Formula; Space group; Functional; Volume per atom [A^3/atom]; measured
tetragonal Os₂LaRbO₇; P4/mmm; DFT (r2SCAN); 14.6; -
TlSbS2; P-1; r2SCAN+rVV10; 26.8; -
trigonal PdNbP₈; P3̄1c; DFT (r2SCAN); 16.1; -
rhombohedral Fe₃MnWGe₂; R3m; DFT (PBE); 13.0; -
hexagonal BC; P6₃mc; DFT (PBE); 6.8; -
tetragonal FeLiCs₂O₄; I4̄m2; DFT (r2SCAN); 17.9; -
monoclinic Sn₂Hf₅Te₃Se₉; Cm; r2SCAN+rVV10; 27.9; -
matlockite-type barium chlorofluoride; P4/nmm; PBE0; 23.6; volume = 23.56 Å³/atom (diffraction)
tetragonal AgTl₂LiTe₄; I4̄2m; HSEsol; 30.1; -
monoclinic ReHg₂F₆; C2/m; DFT (r2SCAN); 16.8; -
rhombohedral La₇As₈; R3̄; DFT (r2SCAN); 30.0; -
orthorhombic AuPd₅Eu₂H; Ima2; DFT (r2SCAN); 16.8; -
hexagonal LiF (lithium fluoride); P6̄m2; DFT (r2SCAN); 8.3; LiF (Fm-3m): volume = 8.17 Å³/atom (diffraction)
LaCoSi; I41md; DFT (PBE); 20.2; -
2H-tantalum(IV) telluride; -; r2SCAN+rVV10; 27.6; TaTe2 (C2/m): volume = 26.32 Å³/atom (diffraction)
KCrF3; I4/mcm; DFT (PBE); 15.4; volume = 14.69 Å³/atom (diffraction)
monoclinic MoLi₆As₃; C2/m; DFT (r2SCAN); 16.9; -
hexagonal NiLaH₇; P6₃/mmc; DFT (r2SCAN); 7.9; -
monoclinic Rb₃Cs₃Br₄Cl₂; C2/m; DFT (PBE); 44.8; -
orthorhombic Cu₄YGd; Imm2; DFT (r2SCAN); 17.8; -
rhombohedral V₃Fe₅O₁₂; R3; r2SCAN+U; 10.1; -
rhombohedral Yb₂AsS; R3̄m; DFT (r2SCAN); 23.2; -
orthorhombic bismuth sulphide; -; DFT (PBEsol); 24.3; volume = 25.11 Å³/atom (diffraction)
hexagonal AcCe₃Te₂F₈; P6̄m2; r2SCAN+U; 18.3; -
hexagonal Rh₅La; P6/mmm; DFT (r2SCAN); 17.3; -
triclinic BiGeTaO₆; P1̄; r2SCAN+rVV10; 11.7; -
MnBe4Al; F-43m; DFT (r2SCAN); 9.6; -
Tl4SnSe2S2; P-1; r2SCAN+rVV10; 30.0; -
tetragonal TcNb₄Si₃; I4/mcm; DFT (r2SCAN); 15.4; -
cubic RuAgO₃; Fd3̄m; DFT (r2SCAN); 12.9; -
hexagonal PdNiAs; P6̄2m; DFT (r2SCAN); 13.8; -
tetragonal NdB₄ (neodymium tetraboride); P4/mbm; DFT (PBE); 10.8; volume = 10.56 Å³/atom (diffraction)